Simulation summary

compound, symmetry, case, method, remark, result, expt.
In2 Se1 Te1, R3m, -, r2SCAN+rVV10, -, mh* (harmonic average over directions) 0.104 m0, -
KNbO3, P4mm, -, PBE, -, energy per atom referenced to the Pm-3m structure -15.04 meV per atom, -
Ge2 Mg1 Te5 Ti1, P3m1, -, rev-vdW-DF2, -, formation energy per atom -0.37 eV/atom, -
PbGe4, I-4m2, -, optB88-vdW, doubtful, "near-Fermi-level density of states (DOS, window half-width ≈ 0.2 eV) 0.153 states/eV per atom", -
N1 Si1 W2, P4/mmm, -, PET-OMat-S (machine-learned potential), -, VRH shear modulus G 53.63 GPa; E_VRH 149.4 GPa; elastic stiffness c11 312.9 GPa; elastic stiffness c12 305.2 GPa; elastic stiffness c13 95.46 GPa; elastic stiffness c33 474.1 GPa, -
calcium chromium gallium oxide Ca3CrGaO6, R-3c, -, r²SCAN, -, total magnetic moment per atom 0.00 μB per atom, -
copper selenide CuSe, P4/nmm, +1.6% [110] uniaxial strain, LDA, -, "near-Fermi-level density of states (DOS, window half-width ≈ 0.2 eV) 0.679 states/eV per atom; ⟨vF⟩ 4.683 10⁵ m/s", -
intermetallic ScHf2V, Pmm2, -, r²SCAN, -, calculated band gap 0.00 eV, -
L10 PtZn, P4/mmm, -1.2% biaxial strain in the (001) plane, PBEsol, -, cell volume per atom 13.9 Å³/atom, unstrained PtZn (P4/mmm): volume 14.40 Å³/atom (diffraction)
Al3 As4 In3 N2, P3m1, at 0.5 gigapascals, optB88-vdW, -, "near-Fermi-level density of states (DOS, window half-width ≈ 0.4 eV) 0.110 states/eV per atom", -
intermetallic Mn2CoPd, P4/mmm, -, PBE, -, total magnetic moment per atom 2.27 μB per atom, -
Ba1 Se1 Te1, Cc, -, PBEsol, -, average first-shell bond length around the Te site 2.648 angstrom, -
C15 MgCu2, -, -, PBE, -, cell volume per atom 14.6 Å³/atom, volume 14.42 Å³/atom (diffraction)
Bi1 Cl1 Se1, Pnma, -, SevenNet-0 (machine-learned potential), -, cell volume per atom 36.0 Å³/atom, -
MoTaS4, P-6m2, -, PBEsol, -, "near-Fermi-level density of states (DOS, window half-width ≈ 0.2 eV) 0.391 states/eV per atom", -
alpha-cristobalite GeO2, P41212, -, LAK, doubtful: it includes the strain energy of another functional's geometry, formation energy per atom -1.78 eV/atom, "GeO2 (phase not stated): formation enthalpy -580 kJ/mol, or -2.004 eV/atom (298 K)"
intermetallic WMo, Ama2, +1.2% [010] uniaxial strain, TPSS, doubtful, "near-Fermi-level density of states (DOS, window half-width ≈ 0.2 eV) 0.430 states/eV per atom", -
intermetallic FeAu7, Im-3m, -, r²SCAN, -, cell volume per atom 17.1 Å³/atom, -
Hg3 S3 Se2 Te1 Zn3, P31m, -, PET-OMAD-S (machine-learned potential), -, formation energy per atom -0.41 eV/atom, -
cobalt copper cadmium nitride Co3Cu3Cd2N2, P-4m2, +2.4% (001) biaxial strain, r²SCAN, -, total magnetic moment per atom 0.30 μB per atom, -
indium gallium aluminum oxide In2GaAlO6, P-6m2, under +1.5% shear between [0001] and [11-20], PBE, doubtful, mh* (harmonic average over directions) 1.924 m0, -
lanthanum silver oxide LaAgO2, P-6m2, "(0001)-plane biaxial strain: -4.5%, cell clamped out of plane", PBEsol, -, calculated band gap 0.00 eV, -
gallium yttrium nitride GaY3N4, P3m1, -, PBE, -, cell volume per atom 16.6 Å³/atom, -
Se1 Te1 W1, -, freestanding sheet, PBE, doubtful, CBM depth below vacuum 3.12 eV, -
CdZnSe2, P-4m2, -, PBE, -, calculated band gap 0.86 eV, "CdZnSe2 (alloy, F-43m): band gap 2.1 eV (experimental value quoted from Adachi's 2009 compilation)"
zirconium niobium silicide ZrNb3Si4, Pmm2, -, PBE, -, formation energy per atom -0.38 eV/atom, -
TiNb2N3, P-3m1, -, SCAN, -, "near-Fermi-level density of states (DOS, window half-width ≈ 0.4 eV) 0.443 states/eV per atom", -
ZrNb2N3, P-3m1, -, PW91, -, "near-Fermi-level density of states (DOS, window half-width ≈ 0.2 eV) 0.449 states/eV per atom", -
KPbAs, P63/mmc, -, MACE-MPA-0 (machine-learned potential), -, formation energy per atom -0.19 eV/atom, -
Ag, Im-3m, -, PBE+D3(BJ)-ATM+SOC, -, ⟨vF⟩ 13.63 10⁵ m/s; elastic stiffness c11 98.74 GPa; elastic stiffness c12 109.0 GPa; elastic stiffness c44 64.57 GPa, -
Bi2Al4O9, Pbam, -2% biaxial strain in the (001) plane, PBEsol, -, electron band mass 0.56 m0, -
Cu4Mn4PAs3, Amm2, +1% biaxial strain in the (001) plane, PBEsol, not the ground state, ρ_calc 7.659 g cm⁻³; average nearest-neighbour interatomic distance 2.373 angstrom, -